compound & symmetry & case & theory & remark & result & experiment \\
\hline
orthorhombic BeHgZnS$_{3}$ & Imm2, #44 & (100) biaxial strain, ε = -1.5% & ωB97X & - & theoretical smallest valence-to-conduction band gap at the same k-point 7.188 eV & - \\
HgZnSeTe & P3m1 & - & HSE06 & - & theoretical smallest valence-to-conduction band gap at the same k-point 0.241 eV & - \\
trigonal PbHg$_{7}$SSe$_{7}$ & P3m1, #156 & - & B3PW91 & doubtful & theoretical smallest valence-to-conduction band gap at the same k-point 0.649 eV & - \\
tetragonal Ca$_{2}$Ag$_{2}$SeTeF$_{2}$ & P4mm, #99 & - & r²SCAN & - & theoretical smallest valence-to-conduction band gap at the same k-point 1.430 eV & - \\
monoclinic Fr$_{2}$Ga$_{2}$Bi$_{2}$O & C2/m, #12 & - & TM & doubtful: the gap is so narrow that the bands may be crossed or inverted & theoretical smallest valence-to-conduction band gap at the same k-point 0.220 eV & - \\
Cs2La2SSe3 & P3m1 & +1.5% biaxial strain in the (0001) plane & HSE06 & - & theoretical smallest valence-to-conduction band gap at the same k-point 3.430 eV & - \\
Cd3HgS2Se2 & R3m & - & HISS & - & theoretical smallest valence-to-conduction band gap at the same k-point 1.374 eV; directionally averaged hole effective mass (harmonic mean) 0.293 m₀; G$_{Hill}$ 18.64 GPa; E$_{VRH}$ 50.64 GPa; elastic stiffness constant C$_{11}$ 90.38 GPa; elastic stiffness constant C$_{12}$ 46.63 GPa & - \\
InAlN2 & R-3m & at 5 GPa & HSE06 & - & theoretical smallest valence-to-conduction band gap at the same k-point 3.744 eV & Al0.5In0.5N (alloy, wurtzite, P63mc): optical gap = 2.56 eV (film, sputtered on sapphire, degenerate n-type 10^20-10^21 cm-3, Burstein-Moss shifted) \\
rhombohedral ScBiO$_{3}$ & R$\bar{3}$, #148 & - & evGW0@PBEsol & - & theoretical smallest valence-to-conduction band gap at the same k-point 3.223 eV & - \\
tetragonal CuYTe$_{2}$ & I$\bar{4}$2d, #122 & - & HISS & - & theoretical smallest valence-to-conduction band gap at the same k-point 2.482 eV & - \\
orthorhombic HfSnO$_{4}$ & Cmmm, #65 & at p = 6 GPa & HSE06 & - & theoretical smallest valence-to-conduction band gap at the same k-point 4.383 eV & - \\
monoclinic TiSe$_{3}$ & P2$_{1}$/m, #11 & under +1.2% shear between [010] and [100] & r²SCAN+D3(BJ) & doubtful: the gap is so narrow that the bands may be crossed or inverted & theoretical smallest valence-to-conduction band gap at the same k-point 0.233 eV & - \\
2H-WS$_{2}$ & - & +2% uniaxial deformation along [1$\bar{1}$00], cell otherwise fixed & HSE06+D3(BJ) & - & theoretical smallest valence-to-conduction band gap at the same k-point 2.096 eV & unstrained WS2 (P63/mmc): smallest direct gap = 2.0 eV (300 K, A exciton transition energy, exciton binding not added) \\
rhombohedral ordered Mg$_{0.75}$Zn$_{0.25}$O & R$\bar{3}$m, #166 & - & HSE06 & - & theoretical smallest valence-to-conduction band gap at the same k-point 5.176 eV & - \\
AlN & F-43m & at 1.5 GPa & HSE06 & - & theoretical smallest valence-to-conduction band gap at the same k-point 5.637 eV & AlN (F-43m): smallest direct gap = 5.93 eV (film, spectroscopic ellipsometry) \\
orthorhombic ordered SnS$_{0.5}$Te$_{0.5}$ & Pmn2$_{1}$, #31 & - & HSE06 & - & theoretical smallest valence-to-conduction band gap at the same k-point 1.234 eV & - \\